Simulation summary

* LuS (P63/mmc): DFT-PBEsol density 8.969 g/cc, average distance from each atom to its closest neighbor 2.687 angstrom, unit-cell parameter a 3.621 angstrom, lattice parameter c 6.751 angstrom, shortest Lu nearest-neighbor distance 2.687 angstrom
* NbMoN2 (Pmm2): LDA (VWN)+SOC D(E) averaged from about 0.2 eV below to about 0.2 eV above EF 0.387 states/eV per atom
* Nb3Si3C5 (Cm): DFT (LDA) D(E) averaged from about 0.4 eV below to about 0.4 eV above EF 0.194 states/eV per atom
* černýite (Cu2CdSnS4): PBEsol+D3 cell volume per atom 20.5 Å³/atom
* ordered Cd0.25Zn0.75 (Pmm2), +1.6% strain applied along the [010] axis: DFT-PBE unit-cell parameter a 2.990 angstrom, unit-cell parameter b 4.411 angstrom, lattice parameter c 5.250 angstrom, density 7.401 g/cc, average distance from each atom to its closest neighbor 2.777 angstrom, shortest center-to-vertex distance in the Zn coordination polyhedron 2.747 angstrom
* ordered Na0.5Li2.5P (P3m1): GW (G0W0@PBE) theoretical bandgap energy 1.69 eV
* CsPbBrCl2 perovskite (P4/mmm), -3% biaxial strain in (100), no Poisson relaxation: GLLB-SC theoretical bandgap energy 2.71 eV [lab value: unstrained CsPbBrCl2 (alloy, Pnma): band gap = 2.88 eV]
* ordered Cd0.5Hg0.5S (P-4m2): PW91 cell volume per atom 26.6 Å³/atom
* Sr3Zr3In2N2 (P-4m2): DFT-PBE (remark: doubtful: it includes the strain energy of another functional's geometry) heat of formation -0.50 eV per atom
* Sc5GaN6 (C2/m): DFT-PBE direction-averaged hole mass mh (harmonic mean) 0.449 m0
* Ta2NbSbO10 (Pmm2): DFT-PBEsol heat of formation -2.38 eV per atom
* NbWMo3 (Fmm2), +2% (001) biaxial strain: revPBE D(E) averaged from about 0.2 eV below to about 0.2 eV above EF 0.533 states/eV per atom, average of the two in-plane principal stresses (tension taken as positive) 7.168 GPa
* BaHCl (P63/mmc): PET-OMAD-S (machine-learned potential) heat of formation -1.59 eV per atom
* ordered Sr0.5Ba0.5HfO3 (P4/mmm): DFT-PBE lowest q = 0 optical phonon frequency ν_opt (minus sign if imaginary) 40.86 cm^-1, average ε∞ 4.503, directionally averaged long-wavelength refractive index 2.122, extraordinary minus ordinary refractive index -0.001
* PbBr2 (Pnma), -2% strain applied along the [100] axis: rev-vdW-DF2 cell volume per atom 36.0 Å³/atom
* Ni2GaSb (Pmn21), +3.6% (001) biaxial strain: DFT-PBEsol distance from antimony to the furthest atom in its first coordination sphere 2.667 angstrom, (001) out-of-plane strain -6.790 %
* ZrMoC2 (P4/mmm): DFT-PBEsol (remark: without LO-TO splitting) highest phonon wavenumber at q = 0 (without LO–TO splitting) 686 cm^-1
* ordered MoS1.5Se0.5 (Cm): PET-MAD-S 1.6 (machine-learned potential) (remark: doubtful: it includes the strain energy of another functional's geometry) heat of formation -0.92 eV per atom
* Al6N5Sb (P3m1): SevenNet-0 (machine-learned potential) (remark: without LO-TO splitting) highest phonon wavenumber at q = 0 (without LO–TO splitting) 739 cm^-1
* Sc2O2Te (I4/mmm): DFT-PBEsol cell volume per atom 15.8 Å³/atom
* ordered Sn0.4Si0.6C (Cm): DFT-PBE theoretical bandgap energy 1.09 eV
* ScAlO3 (R3c): MACE-MPA-0+D3(BJ) (machine-learned potential) bulk modulus B 183 GPa [lab value: ScAlO3 (GdFeO3-type perovskite, Pnma): bulk modulus = 218 GPa (isothermal, from high-pressure compression)]
* SrEu2As4 (Fdd2): PBE+U largest on-site spin moment 6.730 μ_B
* tetragonal perovskite SrSnO3: MACE-MPA-0 (machine-learned potential) heat of formation -2.38 eV per atom
* AuCd3 (Pm-3m), +1.6% (001) biaxial strain: MACE-MPA-0 (machine-learned potential) E(ε) − E(0) 1.999 meV atom⁻¹, average of the two in-plane principal stresses (tension taken as positive) 0.936 GPa
* SbNbP2I2 (P-6m2): PBE+D3(BJ) D(E) averaged from about 0.2 eV below to about 0.2 eV above EF 0.668 states/eV per atom
* MoSeS (P-3m1), +3.6% biaxial strain in (0001), no Poisson relaxation: GW (G0W0@LDA) (remark: doubtful: the step to a band edge, which was taken from another method's bands, may not hold here) theoretical bandgap energy 0.94 eV [lab value: MoSeS (P3m1): band gap = 1.96 eV (film, 1 layer, 13 K, scanning tunnelling spectroscopy)]
* Ga6P3As2Sb (Cm), +1% biaxial strain in the (010) plane: MACE-MPA-0+D3(BJ) (machine-learned potential) E(ε) − E(0) 1.946 meV atom⁻¹, average of the two in-plane principal stresses (tension taken as positive) 1.379 GPa
* NaCdSb (Pnma): DFT-r2SCAN (remark: without LO-TO splitting) highest phonon wavenumber at q = 0 (without LO–TO splitting) 159 cm^-1
* GeZnTe2 (R-3m): DFT (LDA) C13 46.59 GPa, C33 95.85 GPa, C44 33.57 GPa
* WO3 (P1): DFT-PBEsol theoretical bandgap energy 2.80 eV [lab value: WO3 (monoclinic I (γ), P21/c): band gap = 2.71 eV (quasi-cubic-like crystals, nearly equal {002}, {200}, {020} facets)]
* CdPtH6 (R-3), under 1.5 GPa pressure: DFT-PBEsol cell volume per atom 8.6 Å³/atom